Simulation summary

Within r²SCANh, Mg2MnO3 (C2/m) is found to have a calculated widest gap near the Fermi level of 3.800 eV, a calculated gap between filled and empty levels of 3.800 eV and a largest spin moment on one atom of 4.400 μB.
Within DFT-HSE06, a slab cut parallel to the (100) plane of V₆Mo (roughly 9 Å in thickness, a {332} face of the cubic parent, outermost vanadium substituted with tantalum) is found to have a density of states within about 0.2 eV of the Fermi level of 0.806 states/eV per atom.
Within PBEsol+DMFT, Fe₃Ni (#139) is found to have a largest lasting moment of a d shell in the paramagnet of 1.526 μB and a largest instantaneous moment of a d shell of 2.261 μB.
Cd2SSe (R3m) was studied in DFT-r2SCAN, where its lattice constant a equals 4.248 Å, its lattice constant c equals 20.84 Å, its density equals 5.137 g/cm³, its mean distance to the nearest neighbour equals 2.575 Å and its mean distance from Cd to its 4 nearest neighbours equals 2.604 Å.
a (100)-oriented LaZrSi surface (#129) (4.3 Å thin film) was studied in DFT-HSE06, where its calculated band gap equals 0.0 eV.
Within DFT-r2SCAN, RbLi₂YCl₆ (#148) (remark: doubtful) is found to have a hole mass (harmonic mean over directions) of 1.613 m_e.
Within LAK, HfZr₃Al₂C₂ (#156) is found to have a density of states within about 0.4 eV of the Fermi level of 0.304 states/eV per atom.
Within DFT-r2SCAN, Ta incorporated on the Zr sublattice (Ta(Zr)) (12-fold site) in Zr₆SiSb₂ (#157) (1/18 substitution) is found to have a substitution energy of 1.0 eV.
a (101)-oriented Y₂NiAl₄Si₂ surface (#139) (8.0 Å thin film) was studied in DFT-PBEsol (remark: doubtful), where its density of states within about 0.2 eV of the Fermi level equals 0.529 states/eV per atom.
Within DFT-HSE06, a neutral Zn vacancy in AcZn2PN4 (I-42m) (32-atom cell) (remark: doubtful: a hybrid seldom loses a moment, so this one has probably kept a false state from its start) is found to have a calculated widest gap near the Fermi level of 2.971 eV, a calculated gap between filled and empty levels of 0.000 eV, a net spin moment of the cell of 0.000 μB and a largest spin moment on one atom of 0.001 μB.
Within PET-OMat-S (machine-learned potential), HfTiZrNi₄Si₄ (#44) is found to have a bulk modulus of 169 GPa.
Within DFT-HSE06, a (11-20)-oriented NiAs-type cobalt monoantimonide surface (#194) (3.8 Å thin film) (remark: doubtful) is found to have a work function of 4.3 eV.
The (001) surface of B20 PtAl (P213) (9.7 Å film) was studied in SevenNet-0 (machine-learned potential), where its surface energy equals 1.0 J/m².
A neutral Pt-on-Ir antisite in Zr2IrPt3Si4 (P-4m2) (40-atom cell) was studied in DFT-r2SCAN, where its mean outward shift of the defect site's first shell of neighbours equals 0.019 Å and its largest shift of a host atom equals 0.038 Å.
Hf₂CoN₂ (#139) was studied in PET-OMat-S (machine-learned potential), where its lowest optical phonon at the zone centre (negative if imaginary) equals 121.9 cm⁻¹.
A slab cut parallel to the (010) plane of Sr₃PdCu (film thickness ~8 Å, plane indexed on the ordered lattice, Ca replacing the outermost Sr atoms) was studied in DFT-PBEsol, where its work function equals 3.0 eV.
Within DFT-r2SCAN, a neutral vacancy on the Sc sublattice (V(Sc)) (3-fold site) in Sc₃Si (#62) (32-atom simulation cell) is found to have a mean outward shift of the defect site's first shell of neighbours of -0.010 Å and a largest shift of a host atom of 0.218 Å.
Experiment gives Ti2Ni (Fd-3m) a formation enthalpy of -75.8 kJ/mol (give or take 0.018, by solution calorimetry). Within DFT (LDA), Ti₂Ni (#227) (remark: doubtful: it includes the strain energy of another functional's geometry) is found to have an energy of formation of -0.3 eV per atom.
A neutral vacancy on the Ga sublattice (V(Ga)) (site 4 of 4) in Ga₄AlAsSb₄ (#8) (30-atom simulation cell) was studied in DFT-r2SCAN, where its mean outward shift of the defect site's first shell of neighbours equals -0.299 Å and its largest shift of a host atom equals 0.328 Å.
Within HISS, a slab cut parallel to the (001) plane of Sr₂Sn (with a thickness of about 10 Å) is found to have an electron affinity of 2.2 eV.
Experimentally, Ga2Te5 (I4/m) has a = 7.913, c = 6.848 Å (tetragonal). digallium pentatelluride (#87) was studied in DFT-HSE06, where its lattice constant a equals 8.124 Å and its lattice constant c equals 6.921 Å.
A neutral vacancy on the C sublattice (v(C)) (site 3 of 3) in Nb₂VWC₃ (#160) (28-atom simulation cell) was studied in DFT-r2SCAN, where its mean outward shift of the defect site's first shell of neighbours equals 0.008 Å and its largest shift of a host atom equals 0.069 Å.
RuIrPd (#156) was studied in DFT-HSE06, where its calculated band gap equals 0.0 eV.
Within r²SCAN+SOC, the (010) surface of AuAg4Al (Cmmm) (6.3 Å film) (remark: doubtful: the k-mesh, or the interpolation on it, may be too coarse) is found to have a density of states within about 0.2 eV of the Fermi level of 0.397 states/eV per atom.
As measured, Cr2O3 (R-3c) has an electron affinity of 3.93 eV. a (010)-oriented chromia surface (#71) (7.7 Å thin film) was studied in SOGGA (remark: not the ground state), where its electron affinity equals 3.8 eV.
Cd incorporated on the Al sublattice (Cd(Al)) (next to 3 Al, 12 Fe and 1 Nb) in NbFe₈Al₃ (#156) (1/9 substitution) was studied in DFT-PBEsol, where its density of states within about 0.4 eV of the Fermi level equals 1.000 states/eV per atom, its spin polarisation near the Fermi level equals 2.17 %, its net spin moment of the cell equals 31.52 μB and its largest spin moment on one atom equals 1.618 μB.
In experiments on Cu2GeS3 (Cc), the formation enthalpy is -213.7 kJ/mol (298 K, EMF). monoclinic Cu2GeS3 (Cc) was studied in DFT-r2SCAN, where its energy of formation equals -0.4 eV per atom.
The (101) surface of Sc6C2Bi3 (I4/mmm) (13.0 Å film) was studied in DFT-PBEsol, where its work function equals 3.3 eV.
a (001)-oriented YScPd surface (#62) (4.2 Å thin film) was studied in WC (remark: doubtful: it includes the strain energy of another functional's geometry), where its surface energy equals 1.2 J/m².
Lu incorporated on the In sublattice (Lu(In)) (10-fold site) in tetragonal indium monotelluride (1/16 substitution) was studied in SCAN+rVV10 (remark: doubtful: the cell's symmetry or starting geometry may have kept it from a lower structure), where its substitution energy equals -1.1 eV.
a (100)-oriented Mo₄Cr₃ surface (#139) (4.5 Å thin film) was studied in r²SCAN+rVV10 (remark: doubtful), where its density of states within about 0.2 eV of the Fermi level equals 0.851 states/eV per atom.
a (010)-oriented Sc₃GaAlN₅ surface (#44) (8.8 Å thin film) was studied in vdW-DF-cx (remark: doubtful: it includes the strain energy of another functional's geometry), where its surface energy equals 1.4 J/m².